{"formula": "O′3-type Na3SbCo2O6(0 1 0) surface", "case": "13.6 Å film", "xc": "r2SCAN meta-GGA", "E_vac − E_VBM [eV]": 3.63}
{"formula": "SnSiGe2", "sg": "Pmc21", "case": "(010) surface, 14.2 Å film, hydrogen-capped", "xc": "r2SCAN meta-GGA", "conduction band minimum below the vacuum level [eV]": 3.78}
{"formula": "CaHgSn", "sg": "P63mc", "case": "(10-10) surface, 16.6 Å film", "xc": "DFT (PBEsol)", "density of electronic states g(E) within roughly 0.2 eV on either side of the Fermi level [states/eV per atom]": 0.362}
{"formula": "CsSbF4", "sg": "C2", "case": "O-for-F substitution (OF) (1-fold site), 1 in 16", "xc": "HSE06 hybrid DFT", "computed largest energy gap near the Fermi level [eV]": 2.527, "computed gap between the highest occupied and lowest unoccupied levels [eV]": 2.216, "net magnetic moment of the simulation cell (spin only) [μB]": 1, "highest spin moment of any atom [μB]": 0.188}
{"formula": "iron silicide (FeSi2)", "sg": "Cmce", "xc": "DFT-LDA", "remark": "doubtful: it includes the strain energy of another functional's geometry", "ΔH_f [eV per atom]": -0.60, "experiment": "formation enthalpy -81.6 kJ/mol (298 K)"}
{"formula": "SbS", "sg": "P-3m1", "case": "neutral Sb-on-S antisite (site 3 of 3), 36-atom cell", "xc": "r²SCANh", "remark": "doubtful", "computed gap between the highest occupied and lowest unoccupied levels [eV]": 0.000, "net magnetic moment of the simulation cell (spin only) [μB]": 0.499, "highest spin moment of any atom [μB]": 0.055}
{"formula": "rubidium copper vanadium sulfide (RbCu2VS4)", "sg": "Ama2", "xc": "DFT-LDA", "computed largest energy gap near the Fermi level [eV]": 1.077, "computed gap between the highest occupied and lowest unoccupied levels [eV]": 1.077, "experiment": "band gap 1.45 eV (optical measurement)"}
{"formula": "Y3Sb2Te", "case": "(10-10)-oriented film, about 11 Å thick ({211} on the underlying cubic axes), with Sc for the outermost Y", "xc": "r2SCAN meta-GGA", "electron work function [eV]": 3.93}
{"formula": "Ni2SiO4", "sg": "Fd-3m", "case": "Cd substituting for Ni, 1 in 8", "xc": "r2SCAN meta-GGA", "unit-cell parameter a [Å]": 8.128, "average bond length at the dopant site (6 nearest neighbors) [Å]": 2.212, "relative change in mean atomic volume [%]": 3.249}
{"formula": "Au-Cu compound AuCu7", "sg": "Fm-3m", "case": "neutral Cu antisite on the Au site (CuAu), 32-atom cell, Cu-rich", "xc": "optB86b-vdW", "remark": "doubtful: it includes the strain energy of another functional's geometry", "E_f [eV]": -0.06}
{"formula": "sodium silver phosphide (Na2AgP)", "sg": "Cmcm", "case": "Hg-for-Na substitution (HgNa), 1 in 16", "xc": "r²SCAN+D3(BJ)", "computed gap between the highest occupied and lowest unoccupied levels [eV]": 0.000}
{"formula": "Y-Rh-Ga compound YRhGa", "sg": "Pnma", "xc": "MVS", "density of electronic states g(E) within roughly 0.4 eV on either side of the Fermi level [states/eV per atom]": 0.558}
{"formula": "MnTeMoO6", "sg": "P21212", "case": "atomically thin sheet, 1 layer", "xc": "HSE03", "remark": "not the ground state", "conduction band minimum below the vacuum level [eV]": 4.61}
{"formula": "lead cadmium tin sulfide (Pb3CdSnS5)", "sg": "R3m", "case": "(11-20) face, 4.1 Å film", "xc": "HSE06 hybrid DFT", "computed E_g [eV]": 2.52}
{"formula": "Sc6As5Te", "sg": "C2/m", "case": "Ga-for-Sc substitution (GaSc) (site 2 of 2), 1 in 18", "xc": "r2SCAN meta-GGA", "unit-cell parameter a [Å]": 6.811, "b-axis lattice constant [Å]": 11.78, "c lattice constant [Å]": 6.799, "average bond length at the dopant site (6 nearest neighbors) [Å]": 2.799, "relative change in mean atomic volume [%]": 0.580}
{"formula": "ordered NbMo2.5W0.5", "sg": "Immm", "xc": "HSE06 hybrid DFT", "ΔH_f [eV per atom]": -0.09}